DFT results

Cs₃Au₂I in P4/mmm by DFT (PBEsol) -> mean clamped-ion dielectric constant 4.826, static refractive index n(0) averaged over directions 2.197, birefringence (n_e − n_o) 0.002
FrCuO₂ in Cmcm by DFT (r2SCAN) -> mean clamped-ion dielectric constant 3.763, static refractive index n(0) averaged over directions 1.940
TaNbAs₂O₁₀ in Amm2 by N12 -> mean clamped-ion dielectric constant 3.746, static refractive index n(0) averaged over directions 1.936
Al₅C₃N in P6₃mc, (101̄0)-plane biaxial strain: +1.5% by r²SCAN+D3(BJ)-ATM -> mean clamped-ion dielectric constant 6.554, static refractive index n(0) averaged over directions 2.560
BaRaSe2 in Pmmn, 2 + 2 superlattice by DFT (r2SCAN) -> mean clamped-ion dielectric constant 4.678, static refractive index n(0) averaged over directions 2.163
NaAuF₄ in I4/mcm by r²SCAN+D3(BJ) -> mean clamped-ion dielectric constant 2.509, static refractive index n(0) averaged over directions 1.584, birefringence (n_e − n_o) 0.047
SrBiBS₄ in C2/m by DFT (r2SCAN) -> mean clamped-ion dielectric constant 6.134, static refractive index n(0) averaged over directions 2.477
Pb₄Cd₂Se₃S₃ in C2 by DFT (PBEsol) (remark: doubtful: it relaxed to a cell whose proportions differ from the given one's by over 8%) -> mean clamped-ion dielectric constant 16.46, static refractive index n(0) averaged over directions 4.057
beta-Si₃N₄, [0001]–[11̄00] shear strain: +1.12% by r²SCAN+D3(BJ) -> mean clamped-ion dielectric constant 4.005, static refractive index n(0) averaged over directions 2.001 [measured: Si3N4 (β, P63/m): refractive index 2.05 (at 589 nm, least principal value, depends strongly on additives or impurities); unstrained Si3N4 (P63/m): electronic permittivity 4]
MgCdZn₂TeSe₃ in Cm, [010]–[001] shear strain: +2.25% by r²SCAN+D3(BJ) -> mean clamped-ion dielectric constant 6.126, static refractive index n(0) averaged over directions 2.475
Mg₃Zn₃S₂Te₄ in P3m1 by AK13 -> mean clamped-ion dielectric constant 5.037, static refractive index n(0) averaged over directions 2.244
AlAs, -3% [110] uniaxial strain by AK13 -> mean clamped-ion dielectric constant 7.351, static refractive index n(0) averaged over directions 2.711 [measured: unstrained AlAs (F-43m): refractive index 3.2 (300 K); unstrained AlAs (sphalerite, F-43m): electronic permittivity 8.16 (extrapolated to high frequency)]
MgZnCd₂S₃Se in Cm by DFT (r2SCAN) -> mean clamped-ion dielectric constant 5.189, static refractive index n(0) averaged over directions 2.278
Ca2SeTe in R-3m by DFT (r2SCAN) -> mean clamped-ion dielectric constant 5.550, static refractive index n(0) averaged over directions 2.356
HfO₂ in C2/m by r²SCAN+D3(BJ)-ATM -> mean clamped-ion dielectric constant 3.735, static refractive index n(0) averaged over directions 1.933 [measured: HfO2 (phase not stated): electronic permittivity 4 (refractive index squared), refractive index 2.08 (at 480 nm)]
Cs₄Sn₄Br₅Cl₇ in Pm by r²SCAN+D3(BJ) -> mean clamped-ion dielectric constant 3.556, static refractive index n(0) averaged over directions 1.886
Li₂CdSiSeSTe₂ in Cm by r²SCAN+D3(BJ) (remark: doubtful) -> mean clamped-ion dielectric constant 5.786, static refractive index n(0) averaged over directions 2.405
Sr₃GaPO₃ in P6₃/mmc by DFT (r2SCAN) (remark: doubtful) -> mean clamped-ion dielectric constant 5.078, static refractive index n(0) averaged over directions 2.253
NaO₂Cl in C2/c, +1% uniaxial deformation along [001], cell otherwise fixed by AK13 -> mean clamped-ion dielectric constant 2.216, static refractive index n(0) averaged over directions 1.488
Mg₂Sb₂O₇ in C2/m by PBEsol+D3(BJ) -> mean clamped-ion dielectric constant 3.442, static refractive index n(0) averaged over directions 1.855
BaLa₂O₄ in Fd3̄m by DFT (r2SCAN) -> mean clamped-ion dielectric constant 3.713, static refractive index n(0) averaged over directions 1.927, birefringence (n_e − n_o) 0.000
SbGaS3 in R3c by DFT (PBEsol) (remark: doubtful) -> mean clamped-ion dielectric constant 14.04, static refractive index n(0) averaged over directions 3.747
ZnCdGa4O8 in C2/m, +2.4% shear strain between [001] and [010] by DFT (PBEsol) (remark: doubtful) -> mean clamped-ion dielectric constant 4.711, static refractive index n(0) averaged over directions 2.171
MgGeTe₂ in R3̄m by DFT (PBEsol) (remark: doubtful) -> mean clamped-ion dielectric constant 19.28, static refractive index n(0) averaged over directions 4.391
InGa₂AlP₄ in I4̄ by r²SCAN+D4 -> mean clamped-ion dielectric constant 8.853, static refractive index n(0) averaged over directions 2.975
InAl₄SbP₄ in Cm by DFT (PBEsol) (remark: doubtful) -> mean clamped-ion dielectric constant 9.703, static refractive index n(0) averaged over directions 3.115
KLaSnF₆ in P3 by EV93 -> mean clamped-ion dielectric constant 2.819, static refractive index n(0) averaged over directions 1.679, birefringence (n_e − n_o) 0.038
Ca₃PbO₅ in P4̄3m by DFT (PBEsol) (remark: doubtful) -> mean clamped-ion dielectric constant 6.706, static refractive index n(0) averaged over directions 2.590
PdTl₂Cl₆ in Fm3̄m by DFT (r2SCAN) (remark: doubtful) -> mean clamped-ion dielectric constant 4.462, static refractive index n(0) averaged over directions 2.112
RbK₂Cu₃As₂ in R3̄m by DFT (LDA) (remark: doubtful) -> mean clamped-ion dielectric constant 8.676, static refractive index n(0) averaged over directions 2.946
Sr₂ScSbO₆ in C2/m by DFT (PBEsol) -> mean clamped-ion dielectric constant 4.284, static refractive index n(0) averaged over directions 2.070
CaZn₃SeTe₃ in R3m, pressurized to 4 GPa by DFT (PBEsol) -> mean clamped-ion dielectric constant 7.477, static refractive index n(0) averaged over directions 2.734, birefringence (n_e − n_o) -0.165